Within PW91, the (11-20) facet of WMoN2 (P3m1) (8.7 Å film) is found to have an E_vac − E_F of 4.2 eV. Within DFT-PBEsol, the V_Cl⁰ defect (site 1 of 3) in Cs5RbCl6 (P-3m1) (36-atom cell) (remark: doubtful) is found to have a net spin magnetization integrated over the cell of 0.997 μB. Within DFT-PBEsol, the V_Al⁰ defect in Al2NP (R-3m) (28-atom cell, from the pure elements) is found to have an E_form of -1.2 eV. Within HSE06@PBE, a 2D sheet of WS2 (P6_3/mmc) (3 layers) is found to have a theoretical band gap of 1.6 eV. Experimentally, WS2 (2H monolayer, P63/mmc) has an optical gap of 2.02 eV (monolayer, film, 80 K, photoluminescence). The (11-20) facet of Li2TaNbO6 (R-3) (10.3 Å film) was studied in DFT-PBE, where its ionization potential equals 7.0 eV. Within HSE06@PBE, a sheet of BiSbSe2Te (R3m) (2 layers) is found to have an ionization potential of 5.5 eV. A 2D sheet of TiSnSe4 (C2/m) (1 layer) was studied in PBE+D3(BJ), where its E_vac − E_F equals 5.6 eV. HfZr4Ti2N7 (Cm) was studied in rSCAN (remark: doubtful: it includes the strain energy of another functional's geometry), where its ΔE_f equals -2.0 eV/atom. The (0 0 1) facet of MnNi2Ge2 (Cmcm) (14.9 Å film) was studied in DFT-PBE, where its average nearest-neighbor distance equals 2.390 Å, its film thickness (nucleus to nucleus) equals 12.92 Å and its shortest interatomic distance equals 2.324 Å. Within PBEsol+D3(BJ), the (1 0 0) facet of tetragonal GeO2 (6.7 Å film) (remark: doubtful: it includes the strain energy of another functional's geometry) is found to have a surface energy per unit area of 1.4 J m⁻². Within MACE-MPA-0 (machine-learned potential), Sn5PbCd2Se2Te6 (Fmmm) is found to have a G_VRH of 18.50 GPa, an E_Hill of 48.16 GPa, a highest zone-center phonon frequency of the computed cell of 112.0 cm-1 and an E_mix (ref. Pb3CdSeTe3 and Sn3CdSeTe3, both Pmmm) of -0.614 meV atom⁻¹. Within DFT-PBEsol, Pb2ZrTiO6 (P4mm) is found to have a unit-cell parameter a of 5.629 Å and a unit-cell parameter c of 4.272 Å. MgZn2Cd3O6 (Cm) was studied in AM05+U, where its reciprocal of the direction-averaged inverse hole effective mass equals 0.452 m0. A 2D sheet of tetradymite-type Bi2Se2Te (3 layers) was studied in PBE+D3(BJ), where its ionization potential equals 5.5 eV. A 2D sheet of InGaSe2 (P-3m1) (1 layer) was studied in DFT (LDA) (remark: doubtful), where its electron affinity χ equals 4.6 eV. Within vdW-DF-cx, the (10-10) facet of wurtzite AlN (P6_3mc) (16.2 Å film) is found to have an electron affinity χ of 2.9 eV. As measured, AlN (P63mc) has an electron affinity of 1.9 eV. YScCl2 (P2/m) was studied in PBE+D3(BJ), where its density of electronic states g(E) within roughly 0.2 eV on either side of the Fermi level equals 1.111 states/eV per atom. The V_Ti⁰ defect (15-fold site) in D88 Ti5Si3 (32-atom cell) was studied in DFT-PBEsol, where its density of electronic states g(E) within roughly 0.4 eV on either side of the Fermi level equals 0.718 states/eV per atom. Within r2SCAN+rVV10, In3AlGa2Se6 (Cm) (remark: doubtful: it relaxed to a cell whose proportions differ from the given one's by over 8%) is found to have an average volume per atom of 26 Å^3/atom. Cu2Sb-type MnAlGe (P4/nmm) was studied in DFT-PBE, where its density of electronic states g(E) within roughly 0.4 eV on either side of the Fermi level equals 0.490 states/eV per atom, its spin polarization around the Fermi energy equals -32.43 % and its largest single-site spin moment (m_max) equals 1.794 μB. When it is measured, the ordered moment is 1.4 μB (powder, for Mn, neutron diffraction). Within DFT-PBE, the C_N defect (site 2 of 4) in HfTi2N3 (P2/m) (8.33% C) is found to have a density of electronic states g(E) within roughly 0.4 eV on either side of the Fermi level of 0.400 states/eV per atom. Within DFT-PBE, the (0001) surface of Mn3Ir (P63/mmc) (8.0 Å film) (remark: doubtful: it includes the strain energy of another functional's geometry) is found to have a surface energy per unit area of 2.6 J m⁻². Within PBE+D3(BJ), the I_S defect (site 3 of 6) in ZrMoS3Te (P3m1) (16.7% I) is found to have a unit-cell parameter a of 3.469 Å, a unit-cell parameter c of 25.34 Å, an average nearest-neighbor distance at the 3-coordinate dopant site of 2.815 Å and a per-atom volume change ΔV/V_0 of 5.461 %. Within DFT (LDA), the (1 1 0) facet of MgCuSn (F-43m) (11.0 Å film) (remark: doubtful: it includes the strain energy of another functional's geometry) is found to have a surface energy per unit area of 1.0 J m⁻².